DFT results

DFT (PBE) gives a slab model of the (001) surface of K (thickness of about 8 Å, with substitution of the outermost K by Li) a vacuum work function of 2.77 eV. DFT (PBE) predicts that a (010)-oriented surface of ordered NiGe<sub>0.5</sub>Si<sub>0.5</sub> in #26 (11.5 Å thick film) has a vacuum work function of 4.34 eV. DFT (PBE) predicts that the (11-20) surface of alpha-Ti in P63/mmc (7.2 Å film) has a vacuum work function of 3.21 eV. As measured, Ti (P63/mmc) has a work function of 4.14 eV (mean of literature values, contact potential). vdW-DF predicts that the (10-10) surface of CrFe2 in P-3m1 (13.7 Å film) has a vacuum work function of 4.20 eV. rSCAN predicts that a (100)-oriented surface of ordered RuGe<sub>0.5</sub>Si<sub>0.5</sub> in #4 (9.5 Å thick film) has a vacuum work function of 4.70 eV. DFT (PBE) gives a (11-20)-oriented surface of TiMoN<sub>2</sub> in #187 (4.3 Å thick film) a vacuum work function of 3.48 eV. DFT (PBEsol) gives a (11-20)-oriented surface of LiFeO<sub>2</sub> in #166 (8.4 Å thick film) a vacuum work function of 4.31 eV. DFT (r2SCAN) gives a (100)-oriented surface of ZrTa<sub>4</sub>C<sub>5</sub> in #12 (4.6 Å thick film) a vacuum work function of 4.51 eV. In the lab, Ta0.8Zr0.2C (alloy) shows a work function of 4.01 eV (polycrystal, 1800 K, effective work function for A = 120 A/cm2/K2, vacuum hot-pressed, thermionic emission). DFT (r2SCAN) predicts that the (001) surface of rutile VO2 in P42/mnm (5.7 Å film) has a vacuum work function of 5.22 eV. When VO2 (P21/c) is measured, the work function is 4.81 eV. DFT (PBEsol) predicts that a two-dimensional crystal of VSe<sub>2</sub> in #164 (4-layer slab) (remark: doubtful) has a vacuum work function of 5.11 eV. In the lab, VSe2 (P-3m1) shows a work function of 5 eV (film, 1 layer, 300 K, synchrotron photoemission). PBE+D3(BJ) predicts that a two-dimensional crystal of TaZrS<sub>4</sub> in #10 (1-layer-thick film) has a vacuum work function of 5.21 eV. DFT (PBEsol) gives a (100)-oriented surface of ordered Ta<sub>0.5</sub>Nb<sub>0.5</sub>C in #12 (6.3 Å thick film) a vacuum work function of 4.16 eV. DFT-LDA gives a two-dimensional crystal of beta-Bi<sub>2</sub>Pd (4-layer slab) a vacuum work function of 4.05 eV. DFT (r2SCAN) predicts that a Cl<sub>S</sub> center (next to 2 Hf and 1 Zr) in a sheet of HfZrS<sub>2</sub>Te<sub>2</sub> (sublattice concentration 1/12) (remark: doubtful) has a vacuum work function of 4.68 eV. DFT (PBE) gives a (110)-oriented surface of B2 MgAg in #221 (9.3 Å thick film) a vacuum work function of 3.99 eV. DFT (PBEsol) predicts that a (100)-oriented surface of PtBi<sub>2</sub> in #139 (8.5 Å thick film) has a vacuum work function of 4.45 eV.